{"formula": "cubic tetranickel nitride", "xc": "r²SCAN", "net magnetization [μB/atom]": 0.41}
{"formula": "In2TeSe", "case": "2D sheet, +2% in-plane biaxial strain", "xc": "PBEsol", "conduction-band effective mass [m_0]": 0.40}
{"formula": "InAl5N5Sb", "sg": "P3m1", "case": "-1% biaxial strain in the (0001) plane", "xc": "r²SCAN", "mean density of states in a window of roughly ±0.4 eV centred on EF [states/eV per atom]": 0.111, "energy relative to the unstrained structure [meV atom⁻¹]": 2.979, "half-trace of the in-plane stress tensor (compression negative) [GPa]": -3.452}
{"formula": "Ti3Pd3GeSi2", "sg": "P-62m", "case": "-2.4% (0001) biaxial strain", "xc": "PBEsol", "mean atomic volume [A^3/atom]": 14.5}
{"formula": "magnesium germanium nitride", "sg": "R3m", "case": "under 12 GPa pressure", "xc": "PBEsol", "calculated E_gap [eV]": 0.57, "lab value": "MgGeN2 (Pna21): band gap = 4.28 eV (film, optical transmittance)"}
{"formula": "rutile zinc fluoride", "xc": "PBEsol", "calculated E_gap [eV]": 3.44, "lab value": "band gap = 7.0 eV"}
{"formula": "YCd4PO4", "sg": "P4/mmm", "case": "+2.4% (001) biaxial strain, out-of-plane dimension fixed", "xc": "PBE", "half-trace of the in-plane stress tensor (compression negative) [GPa]": 4.793}
{"formula": "B2 LiAg", "xc": "MACE-MPA-0 (machine-learned potential)", "arithmetic mean of the Voigt and Reuss shear moduli [GPa]": 15.35, "VRH-averaged elastic modulus E [GPa]": 40.78, "C11 [GPa]": 45.87, "C12 [GPa]": 36.44, "C44 [GPa]": 31.95, "νH": 0.328}